DFT results

We ran r2SCAN on NaSrNbVO6 (space group I4122) and found that its mass per unit volume is 4.93 g cm⁻³, its E_coh is 5.96 eV atom⁻¹ and its density of states at the Fermi level is 0.099 per eV per atom.
When MgFeSiO4 (space group Pnma) is calculated with r2SCAN+U, the bulk modulus is 137 GPa.
When PtS (space group P42/m) is calculated with derived from DFT (r2SCAN), the Eg (r2SCAN starting point of G0W0) is 0.48 eV.
When Ba3Zn2O5 (space group P21/c) is calculated with r2SCAN+rVV10, the formation energy from the elements is -2.42 eV atom⁻¹.
When NaLiS (space group P4/nmm) is calculated with HSE06, the width of the stable potential window against sodium is 1.72 V.
We ran r2SCAN+U on BaPbCr2O5 (space group P4/mmm) and found that its maximum local magnetic moment is 2.29 μB, its net magnetization is 0.00 T, its magnitude of the spin polarisation P at the Fermi energy is 0.00 % and its energy advantage of parallel spin alignment over the best alternative arrangement is -55 meV per magnetic atom.
We ran r2SCAN on BaAuInO4 (space group C2/m) and found that its computed band gap is 2.28 eV.
When the (101) surface of FePO4 (space group C2221) is calculated with r2SCAN+U, the surface energy is 0.79 J m⁻².
When Zr5Ga2Sb2 (space group Cmce) is calculated with r2SCAN, the formation energy from the elements is -0.79 eV atom⁻¹.
When Fe5AgSe2 (space group Cmcm) is calculated with r2SCAN+rVV10, the net spin moment is 0.00 μB per atom.
We ran r2SCAN+rVV10 on Lu2SnO4 (space group P212121) and found that its formation energy from the elements is -3.11 eV atom⁻¹.
When BiInO3 (space group C2/c) is calculated with the RPA on the volume (on r2SCAN's orbitals), the volume in the random-phase approximation is 14.48 Å^3/atom. Experimentally, BiInO3 (Pna21) has a volume of 13.99 Å³/atom (diffraction).